Calculated properties

NiWTe (P3m1)
functional: BEEF-vdW
bulk modulus B0: 95 GPa

Fe6Ga2C (P4/mmm)
functional: PBEsol
magnetization M: 1.12 Bohr magnetons per atom

CaMg2Pd3 (P4/mmm)
functional: r²SCAN
lowest zone-centre optic mode frequency (negative when imaginary): 75.77 cm-1

ordered In0.5Al0.5Sb (R3m)
functional: HSE06
theoretical VBM–CBM gap: 1.02 eV

AlScIn2N4 (R-3m)
functional: PBEsol
elastic tensor component C13: 99.67 GPa
elastic tensor component C33: 407.8 GPa
elastic tensor component C44: 101.0 GPa
Hill-averaged Poisson ratio: 0.259
polycrystalline P-wave velocity: 7.359 km/s
polycrystalline transverse sound velocity: 4.196 km/s

Na2InSbI5Br (P1)
functional: LDA
mean atomic volume: 35.2 A^3/atom

CaMgTi4O8 (Amm2)
functional: PBEsol+DMFT
highest long-lived on-site d-electron moment in the paramagnetic (PM) phase: 0.274 Bohr magnetons
largest unscreened (instantaneous) d-shell local moment: 1.362 Bohr magnetons
quasiparticle mass enhancement factor m*/mb: 1.469

TiZrSnC (P-6m2)
functional: r²SCAN
formation energy: -0.84 eV/atom

RuCo2Ag (P3m1)
functional: HSE06
remark: doubtful
theoretical VBM–CBM gap: 0.00 eV

Ga6N2P3As (P3m1), +3% biaxial strain in the (0001) plane, other dimensions held
functional: MACE-MPA-0 (machine-learned potential)
lowest zone-centre optic mode frequency (negative when imaginary): 41.84 cm-1

K2NaLiTeSe (I212121)
functional: PBEsol
formation energy: -1.06 eV/atom

ScTlGeCl6 (P312)
functional: HSE06
theoretical smallest direct gap: 4.334 eV

CeIrSi3 (I4mm), on the lattice of LuIrSi3
functional: PBEsol
lowest zone-centre optic mode frequency (negative when imaginary): 111.1 cm-1

scheelite-type scandium orthovanadate (I41/a)
functional: DD-r²SCANH
theoretical smallest direct gap: 4.378 eV
measured: ScVO4 (I41/amd): optical gap 3.49 eV (77 K, lowest band of the luminescence excitation spectrum)

Na3MoO3F3 (R3)
functional: r²SCAN0
theoretical smallest direct gap: 6.782 eV

IrRu7 (Fm-3m), in the IrPt7 lattice
functional: HSE06
D(E) averaged from about 0.2 eV below to about 0.2 eV above EF: 0.929 states/eV per atom

YAl2Si2 (C2/m)
functional: vdW-DF3-opt2
remark: doubtful: it includes the strain energy of another functional's geometry
formation energy: -0.30 eV/atom

NbCd2Ag (P4/mmm)
functional: PET-OMAD-S (machine-learned potential)
formation energy: 0.04 eV/atom

CsSnFBr2 (P21/m), at 6 gigapascals
functional: r²SCAN
mean atomic volume: 25.8 A^3/atom

GeSn3Te3Se (Amm2)
functional: HSE06
remark: doubtful: the gap is so narrow that the bands may be inverted
direction-averaged hole mass mh (harmonic mean): 0.043 mₑ

defect chalcopyrite zinc gallium telluride
functional: HSE06
theoretical VBM–CBM gap: 1.88 eV
measured: band gap 1.35 eV (defect chalcopyrite, 298 K, structure assignment uncertain)

KGeTaO5 (C2/c)
functional: r²SCAN
static dielectric constant κ: 24.7

Ga5N4As (Imm2)
functional: r²SCAN
D(E) averaged from about 0.2 eV below to about 0.2 eV above EF: 0.048 states/eV per atom

Ti3ZnAl2 (Cmmm)
functional: PBEsol
polycrystalline P-wave velocity: 6.498 km/s
polycrystalline transverse sound velocity: 3.542 km/s
elastic Debye temperature θD: 472.5 K